Task: estimate the WC result for the (111) surface of fluorite CdF2 in Fm-3m (9.3 Å film).
Answer: VBM depth below vacuum 8.2 eV
When CdF2 (Fm-3m) is measured, the ionisation energy is 11.7 eV (photoemission threshold, UPS).

Task: estimate the DFT-PBEsol result for a sheet of HfPtSe₃Te in Pm (number of layers: 1) (remark: doubtful).
Answer: work function 4.5 eV

Q: What does r2SCAN+D3(BJ)-ATM give for a (11-20) slab of LaYO₃ in P-3m1 (d_slab = 5.6 Å)?
A: The E_vac − E_CBM is 1.1 eV.

Task: estimate the DFT-PBEsol result for the (100) surface of Co2NiSi6 in I4/mmm (7.5 Å film).
Answer: density of electronic states g(E) within roughly 0.2 eV on either side of the Fermi level 0.535 states/eV per atom

Task: estimate the HSE06@PBE result for a (0001) film of Si₃N₄ (roughly 7 angstroms thick).
Answer: E_vac − E_CBM 3.3 eV

Q: What does revPBE give for a (001) slab of W₂MoSi₆ in C222 (d_slab = 19.8 Å) (remark: doubtful: it includes the strain energy of another functional's geometry)?
A: The E_surf is 1.9 J/m2.

Task: estimate the BLYP result for hexagonal close-packed Zr.
Answer: calculated VBM–CBM gap 0.0 eV
In the lab, it shows a band gap of 0 eV (hexagonal, a metal, no gap).

Q: What does PBE+D3 give for a sheet of 4H-SnS₂ in P6₃mc (layer count 2)?
A: The E_vac − E_CBM is 5.3 eV.
As measured, SnS2 (P-3m1) has an electron affinity of 4.24 eV.

Q: What does PBEsol+D3 give for a neutral Cd vacancy in a sheet of CdBiO₂Cl (supercell size: 20 atoms)?
A: The VBM depth below vacuum is 6.7 eV.

Task: estimate the DFT-PBEsol result for a (010) slab of C54 TiSi₂ (d_slab = 8.2 Å).
Answer: work function 4.6 eV
In the lab, TiSi2 (Fddd) shows a work function of 4.53 eV (photoemission in ultrahigh vacuum).

Task: estimate the PBE+D3(BJ) result for ordered W₀.₇₅Mo₀.₂₅S₀.₅Se₁.₅ in Pm.
Answer: calculated maximum gap around the Fermi energy 0.801 eV and calculated ε(lowest unoccupied) − ε(highest occupied) 0.801 eV

Task: estimate the DFT-PBE result for ilmenite NaSbO3 in R-3.
Answer: volume 14 Å³/atom
In the lab, it shows a volume of 12.92 Å³/atom (diffraction).